Calculated properties

HSE06 gives Ca₃NiAl₃Si₂ (space group P6̄2m) a theoretical band gap of 0.00 eV.

r2SCAN gives LiHgSBr (space group P3m1) a heat of formation of -0.99 eV/atom.

BEEF-vdW gives Y₃Zn₂Ga (space group P3̄m1) a heat of formation of -0.47 eV/atom.

r2SCAN predicts that SrZnInGa₂ (space group C2) has a cell volume per atom of 22.3 Å³ per atom.

rMS-RPBEl gives Co₂In₂Ge (space group P3̄m1) an electronic DOS in a window of about ±0.2 eV centered on the Fermi energy of 0.732 states/eV per atom.

optB88-vdW predicts that SnGe3 (space group R3m) (+1.5% biaxial strain in the (0001) plane, other dimensions held) has a theoretical band gap of 0.00 eV.

MACE-MPA-0 (machine-learned potential) predicts that YInSc₂Al₂N₆ (space group Cm) has an isotropic aggregate VS of 4.463 km s⁻¹ and a θD from the mean sound velocity of 657.3 K.

PBEsol gives ScAgCuZn (space group F4̄3m) a heat of formation of -0.23 eV/atom.

HSE06 gives HfTi₂B₆ (space group P6/mmm) a theoretical band gap of 0.00 eV.

PBEsol gives MnInSi (space group Pmmm) a mass density of 6.587 g/cm3, an average nearest-neighbor distance of 2.534 Å, an a-axis length of 4.260 Å, a lattice constant b of 4.273 Å, a cell length c of 5.481 Å and an average nearest-neighbor distance at the 6-coordinate Si site of 2.604 Å.

PBEsol gives beta-SrCN₂ an a-axis length of 3.946 Å, a cell length c of 15.07 Å, a mass density of 3.130 g/cm3, an average nearest-neighbor distance of 1.580 Å, a shortest N nearest-neighbour distance of 1.237 Å and a longest N bond length in the first coordination shell of 1.237 Å. As measured, it has a = 3.973, c = 15.028 Å (293 K, diffraction).

MACE-MPA-0 (machine-learned potential) predicts that BaCuSn₃ (space group I4mm) (under biaxial strain of +0.5% in the (100) plane) has an energy difference ΔE with respect to the unstrained lattice of 0.217 meV/atom and an average in-plane stress (tensile positive) of 0.250 GPa.

PET-OMat-S (machine-learned potential) predicts that Mn2As3P5 (space group P1) has a heat of formation of -0.23 eV/atom.

LDA predicts that Na₂SrAsF (space group P4/mmm) has a heat of formation of -1.76 eV/atom.

WC predicts that Al2CN2O2 (space group P63/mmc) has a CBM effective mass of 1.58 m₀.

r2SCAN predicts that Cu₂ZnHfS₄ (space group I4̄2m) (under biaxial strain of +1.6% in the (001) plane) has a lowest zone-centre optic mode frequency (negative when imaginary) of 67.07 1/cm, a mean electronic dielectric constant ε∞ of 7.446 and a mean long-wavelength refractive index of 2.729.